First-principles data

MnAl2O4 spinel (Fd-3m)
functional: RPBE
spin moment of Mn: 3.92 μB
experiment: ordered moment 3.58 μB (spinel, for Mn, 4.2 K, tetrahedral site, inversion 0.042, not corrected for inversion, neutron diffraction)

manganese sulfate (Cmcm, no. 63)
functional: GGA-PBE
spin moment of Mn: 4.11 μB
experiment: ordered moment 4.8 μB (orthorhombic, for Mn, 4.2 K)

half-Heusler MnIrSn
functional: r²SCAN+D4
spin moment of Mn: 3.89 μB

L10 platinum manganese
functional: GGA-PBEsol
spin moment of Mn: 3.53 μB
experiment: ordered moment 4.3 μB (tetragonal, for Mn, 290 K)

rock salt manganese(II) oxide
functional: r²SCANh
spin moment of Mn: 4.23 μB
experiment: ordered moment 4.58 μB (for Mn)

2-MnP4 (P-1)
functional: OFR2
spin moment of Mn: 0.00 μB

manganese bismuth telluride (R-3m, no. 166)
functional: MS2
spin moment of Mn: 4.35 μB
experiment: ordered moment 4.04 μB (for Mn, 10 K, neutron powder diffraction)

La4Cu6MnS10 (P-1, no. 2)
functional: revPBE
spin moment of Mn: 4.22 μB

C14 ScMn2
functional: r²SCAN0
spin moment of Mn: 4.44 μB

beta-manganese monoboride
functional: HSEsol
spin moment of Mn: 3.09 μB

Ru2MnGe (Fm-3m)
functional: vdW-DF-cx
spin moment of Mn: 2.97 μB
experiment: ordered moment 3.8 μB (for Mn, neutron diffraction)

h-yttrium manganite (P6_3cm, no. 185)
functional: vdW-DF2
spin moment of Mn: 3.08 μB
experiment: ordered moment 3.3 μB (for Mn, 10 K, neutron powder diffraction)

Cu2Sb-type dimanganese antimonide
functional: AM05
spin moment of Mn: 2.29 μB
experiment: ordered moment 3.87 μB (Cu2Sb type, for Mn, site M(II))

BaMn2P2 (I4/mmm, no. 139)
functional: SCAN
spin moment of Mn: 3.66 μB
experiment: ordered moment 4.2 μB (ThCr2Si2-type tetragonal, powder, for Mn, neutron diffraction)

Mn3B4 (Immm, no. 71)
functional: optB88-vdW
spin moment of Mn: 1.68 μB
experiment: ordered moment 2.92 μB (powder, for Mn, Mn at 2(c) site, neutron diffraction)

manganese phosphorus trisulfide (C2/m, no. 12)
functional: DFT-LDA
spin moment of Mn: 0.00 μB
experiment: ordered moment 4.43 μB (monoclinic layered, antiferromagnetic, for Mn, neutron powder diffraction)